First-principles data

Calculations on C19H52Br (Pmm2) with DFT-r2SCAN yield a polarised reflectance contrast ΔR at 633 nm of 76 points.
Calculations on GeMoN4 (R3m) with HSE06 with spin-orbit coupling where it matters, at 300 K yield a HSE06 hole DOS mass of 1.35 m0.
With r2SCAN+rVV10, we obtain for a (201)-oriented Cs4Te3S3 surface (P2_1/m) a surface energy γ of 0.23 J m-2.
Calculations on Al3AgSb2Te2 (P-4m2) with r2SCAN+rVV10 yield a magnetization M of 0.00 μB per atom.
Calculations on TiMn2O6 (P4_2/mnm) (temperature: 300) with r2SCAN+U (remark: without scattering by spins) yield a maximum directional κL at 300 K from the r2SCAN+U phonon Boltzmann transport equation of 33.46 W/m·K, a r2SCAN+U BTE mean phonon thermal conductivity at 300 K neglecting phonon-isotope scattering of 25.49 W/m·K, an a-axis lattice thermal conductivity κ_lat at 300 K (r2SCAN+U, phonon BTE) of 21.20 W/m·K, a b-axis κL at 300 K from the phonon BTE with r2SCAN+U of 21.20 W/m·K and a c-axis lattice thermal conductivity at 300 K from the Boltzmann transport equation with r2SCAN+U of 33.46 W/m·K.
With r2SCAN+rVV10, we obtain for SiO4S (Pna2_1) a volume of 13.7 Å³ per atom.
With a learned potential, on a structure that the potential relaxed and DFT didn't, we obtain for InAgSb4 (F222) an equilibrium volume V0 from ML force field relaxation only (no DFT relaxation) of 29.73 Å³ per atom, a MLFF formation energy E_form of the MLFF-optimised structure without DFT re-optimisation of 0.033 eV atom⁻¹ and a ML-potential decomposition energy (negative if stable, structure relaxed by the potential and not by DFT) of 97 meV per atom.
With DFT-r2SCAN, we obtain for SiBC2 (P-4m2) a room-temperature resistivity of 11.6 μΩ cm.
With r2SCAN+rVV10, we obtain for AlNaSbAs3 (Pnma) (temperature: 300) a lattice contribution to the c-axis thermal conductivity at 300 K from Boltzmann transport theory at the r2SCAN level of 0.74 W/m·K.
With r2SCAN+rVV10, we obtain for SnGa2Se3 (R3m) a shear modulus of 16 GPa and a Young's modulus E of 39 GPa.
Calculations on MnSi (P4/mmm) with DFT-r2SCAN yield a volumetric mass density of 6.20 g/cm^3, a decomposition energy (negative if stable) of 166 meV per atom, a cohesive energy of 4.11 eV atom⁻¹ and a DOS at the Fermi level of 0.51 per eV per atom. Measurements on MnSi (cubic, P213) find a density of 5.9 g/cm³.
With DD-RSH-CAM with spin-orbit coupling, we obtain for GeS2 (C2/c) a calculated DD-RSH-CAM direct–fundamental gap difference Eg,dir − Eg of 0.00 eV.
Calculations on Ga5KN5H (P3m1) (temperature: 300) with Boltzmann equation in r2SCAN yield an orientation-averaged phonon thermal conductivity at 300 K from r²SCAN Boltzmann transport calculations of 39.08 W/m·K, a r2SCAN phonon thermal conductivity κph in the direction of poorest heat conduction at 300 K of 8.63 W/m·K, a lattice thermal conductivity anisotropy κ_max/κ_min at 300 K (r2SCAN) of 6.3, a mean fractional phonon linewidth ⟨Γ/ω⟩ at T = 300 K from r²SCAN of 0.5 % and an off-diagonal fraction κOD/κL at 300 K (BTE, r2SCAN) of 0.32 %.
With r2SCAN+U, we obtain for PtCuO2 (Pmna) a volume of 11.9 Å³ per atom.
Calculations on Ti2Nb2C3Cl2 (P-3m1) (spin-orbit: if heavy) with isotropic Eliashberg theory in r2SCAN yield an isotropic Migdal–Eliashberg critical temperature of 8.5 K.
With DFT-r2SCAN, we obtain for SnCuHf (P6_3mc) a bulk elastic modulus of 115 GPa.
With DFT-r2SCAN, we obtain for ScBO3 (C2/c) an enthalpy of formation of -3.25 eV atom⁻¹.
With DFT-r2SCAN, we obtain for Sn2Y5Se5 (I4/mmm) a magnetization M of 0.00 μB per atom.
With DFT-r2SCAN, we obtain for Ga2OF4 (P-1) a magnetization M of 0.00 μB per atom.
With DFT-HSE06, we obtain for Al2Ga2Au3CuTe8 (P2/m) a calculated Eg (direct) of 1.27 eV.
With the Boltzmann equation for a metal (on r2SCAN's electron-phonon coupling, with PBEsol's spin-orbit correction), we obtain for ScTe2 (Immm) (spin-orbit: if heavy) a r2SCAN electron-phonon resistivity at 300 K, SOC-corrected where applicable of 46.36 μΩ cm, a phonon-limited resistivity along the most conductive direction at 300 K of 18.21 μΩ cm, an electrical resistivity anisotropy ratio (max/min) of 35.39, an electron λ_mfp (300 K, r2SCAN, any SOC correction applied) of 5.6 nm, an electron Drude lifetime τD at T = 300 K from r2SCAN, with spin–orbit correction if any of 7.7 fs and an electrical resistivity of a square nanowire 8 nm wide at 300 K (r2SCAN, with any SOC correction) of 20.7 μΩ cm.
Calculations on Li2MgTiO4 (Pc) with DFT-r2SCAN yield a shear modulus of 37 GPa and a Young's modulus E of 97 GPa.
With DFT-r2SCAN, we obtain for TiV4C (I4/mmm) a magnetization M of 0.00 μB per atom.
With DFT-r2SCAN, we obtain for ScS (P6_3/mmc) (spin polarisation off) a volume of 17.8 Å³ per atom. In the lab, ScS (Fm-3m) shows a volume of 17.23 Å³/atom (diffraction).
Calculations on Mg2Cd2Te3Se (C2) with AMSET without the carriers' screening of phonons (r2SCAN's bands fitted to HSE06's, with spin-orbit coupling) yield a polar optical phonon (POP) fraction of intrinsic electron scattering at 900 K of 96 %, an AMSET peak σS² along the most favourable axis divided by σS² along the least favourable axis at equal n-type doping and 900 K of 1.1, a maximum n-type power factor along the best axis at 900 K (AMSET) of 4.5 μW/(cm K²), an electrical conductivity σ calculated with AMSET for 10¹⁹ cm⁻³ electron doping at 900 K of 79 S/cm and a μe (n = 10¹⁹ cm⁻³, 900 K, AMSET) of 49 cm2/V·s.
With r2SCAN+rVV10, we obtain for MgCN2 (R-3m) a volumetric mass density of 2.48 g/cm^3, a decomposition energy (negative if stable) of -324 meV per atom and a cohesive energy of 5.57 eV atom⁻¹.
With DFT-r2SCAN, we obtain for BiCa2SbO6 (P2_1/c) a volumetric mass density of 6.17 g/cm^3, a decomposition energy (negative if stable) of 27 meV per atom and a cohesive energy of 4.83 eV atom⁻¹.
With r2SCAN+U with independent particles and HSE06's gap, at 589 nm, we obtain for TiFe2MnO6 (R3) (gap: HSE06, wavelength: 589, thickness: 30) a real part of the refractive index at 589 nm (provided the direct gap exceeds the photon energy) of 3.03 and a refractive-index anisotropy Δn at 589 nm (when below the direct energy gap) of 0.133.
Calculations on SnCu4Mg (F-43m) with a learned potential, quasi-harmonic to first order, on a structure that the potential relaxed and DFT didn't yield a thermal expansion coefficient along the c axis at 300 K from a machine-learned potential of 17.2 ppm/°C.
Calculations on In2Ti4B2C (R-3m) (spin-orbit: if heavy) with phonons alone in r2SCAN, at 300 K yield a r2SCAN electron-phonon resistivity at 300 K, SOC-corrected where applicable of 14.72 μΩ cm and an electron λ_mfp (300 K, r2SCAN, any SOC correction applied) of 14.2 nm.
Calculations on ZnAs2 (P2_1/c) with r2SCAN+rVV10 yield a volumetric mass density of 5.20 g/cm^3, a decomposition energy (negative if stable) of -72 meV per atom and a cohesive energy of 2.80 eV atom⁻¹. Measurements on ZnAs2 (P21/c) find a density of 5.08 g/cm³.
Calculations on Au2In4Bi (R-3m) (start: r²SCAN) with G0W0@r2SCAN yield a hot-electron lifetime at 2 eV (G0W0) of 12.8 fs, a single-shot GW inelastic MFP of excited electrons at 2 eV of 12.4 nm, a G0W0 hole lifetime at 2 eV of 7.6 fs, a hot-hole inelastic mean free path λh at 2 eV from one-shot GW of 6.0 nm and a single-shot GW inelastic MFP of excited electrons at 5 eV of 2.9 nm.